Task: estimate the r2SCAN result for a (010)-oriented surface of ordered Sn0.4Ge0.6Se0.8Te0.2 (Cm, No. 8) (t_film = 4.1 Å).
Answer: theoretical minimum direct band gap 1.260 eV

Task: estimate the HSE06 result for ordered CuGa2PSe0.5S1.5 (C2, No. 5).
Answer: ΘD (elastic) 370.8 K

Task: estimate the PBEsol result for Rb2PdCl3I (Amm2).
Answer: theoretical minimum direct band gap 1.117 eV

Q: What does PBEsol give for a Sb dopant on a Zn site (Sb_Zn) in wurtzite-stannite Ag2ZnGeS4 (1 in every 4 substituted)?
A: The energy of substitution is 2.34 eV.

Task: estimate the r2SCAN result for a neutral Ag self-interstitial (Ag_i) in Ag4Al3 (R3m, No. 160) (supercell size: 28 atoms) (remark: doubtful).
Answer: electronic DOS in a window of about ±0.4 eV centered on the Fermi energy 0.239 states/eV per atom

Task: estimate the HSE06 result for the (11-20) surface of MgCd2Hg2Te5 (R3m) (9.2 Å film).
Answer: CBM depth below vacuum 3.82 eV

Task: estimate the MACE-MPA-0 (machine-learned potential) result for TaMoN (R3m).
Answer: volume 12.7 Å3/atom
Experimentally, TaMoN (P4/nmm) has a volume of 12.34 Å³/atom (diffraction).

Q: What does HSE06 give for a (110)-oriented surface of Sc5ZrIn4 (P4/mmm, No. 123) (t_film = 7.0 Å)?
A: The theoretical VBM–CBM gap is 0.00 eV.

Task: estimate the r2SCAN+rVV10 result for the (001) surface of ScZrGe (P4/nmm) (7.5 Å film).
Answer: theoretical VBM–CBM gap 0.00 eV

Q: What does HSE06 give for a sheet of MnPtSe4 (C2/m) (2 layers) (remark: not the ground state)?
A: The net magnetic moment μ is 0.50 μB/atom.

Task: estimate the LDA result for a Bi dopant on a Pb site (Bi_Pb) in NaPbIrH6 (F-43m, No. 216) (1 in every 4 substituted) (remark: doubtful).
Answer: total spin moment ms of the cell 0.320 μ_B and maximum spin magnetic moment on a single atom 0.086 μ_B

Q: What does optB88-vdW give for Na substituting for Ga (site 1 of 2) in GaSe (P-6m2) (1 in 16) (remark: doubtful: it includes the strain energy of another functional's geometry)?
A: The energy of substitution is 0.61 eV.

Task: estimate the LDA result for a (11-20)-oriented surface of Ti6GaC (R-3, No. 148) (t_film = 11.6 Å) (remark: doubtful: it includes the strain energy of another functional's geometry).
Answer: surface formation energy 2.27 J/m^2

Q: What does HSE06 give for a Fe dopant on a Cr site (Fe_Cr) (site 2 of 2) in MgCr4S8 (R-3m, No. 166) (1 in every 8 substituted)?
A: The electronic DOS in a window of about ±0.4 eV centered on the Fermi energy is 0.223 states/eV per atom, the near-EF spin polarization is 76.51 %, the total spin moment ms of the cell is 20 μ_B and the maximum spin magnetic moment on a single atom is 2.983 μ_B.

Task: estimate the r2SCAN+SOC result for a (11-20)-oriented surface of LaTaSi3 (P63/mmc, No. 194) (t_film = 9.3 Å).
Answer: vacuum work function 4.33 eV

Task: estimate the r2SCAN+D3(BJ) result for a Sn dopant on an As site (Sn_As) (site 1 of 3) in ScAs3S6 (P21/m, No. 11) (1 in every 12 substituted) (remark: doubtful: the cells may differ in a second way, such as a distortion that only some of them made, so their differences needn't come from the stated change).
Answer: energy of substitution -0.40 eV